CuAuF6 in R-3, No. 148 by r2SCAN meta-GGA -> volume per atom 14 Å³/atom
BaSrPdAg in Amm2, +1% biaxial strain in the (001) plane by MS1 -> volume per atom 32 Å³/atom
B2Al2NP3 in C2, No. 5 by r2SCAN meta-GGA -> volume per atom 13 Å³/atom
Ga2AgRh3 in P4/mmm, No. 123 by HSE06 hybrid DFT -> volume per atom 14 Å³/atom
Pt3Mo in I4/mmm, No. 139 by SCAN+rVV10 -> volume per atom 15 Å³/atom
LaRhTe in F-43m by DFT-LDA -> volume per atom 24 Å³/atom
Be4Br6ICl in P1, No. 1 by r2SCAN+D3(BJ) -> volume per atom 28 Å³/atom
Ta2W3C5 in Amm2 by r2SCAN+D3(BJ) -> volume per atom 11 Å³/atom
Na2KSbO4 in I-42m, No. 121 by HSE06 hybrid DFT -> volume per atom 17 Å³/atom
MgNaAs in R-3m, No. 166 by r2SCAN meta-GGA -> volume per atom 23 Å³/atom [experimental value: MgNaAs (P4/nmm): volume 23.18 Å³/atom (diffraction)]
Zn5Au in P-62m, No. 189, external pressure of 7.5 GPa by DFT (PBEsol) -> volume per atom 14 Å³/atom
rock-salt hafnium mononitride, -0.8% uniaxial deformation along [111] by optB88-vdW -> volume per atom 12 Å³/atom [experimental value: unstrained HfN (Fm-3m): volume 11.53 Å³/atom (diffraction)]
AlKS2 in C2/c, No. 15 by r2SCAN meta-GGA -> volume per atom 27 Å³/atom
K2InI5 in C2 by DFT (PBEsol) -> volume per atom 48 Å³/atom
OsRuP4 in P2/m by DFT-LDA -> volume per atom 14 Å³/atom
Cu2CoSrO4 in P4/mmm, No. 123 by SevenNet-l3i5 (machine-learned potential) -> volume per atom 14 Å³/atom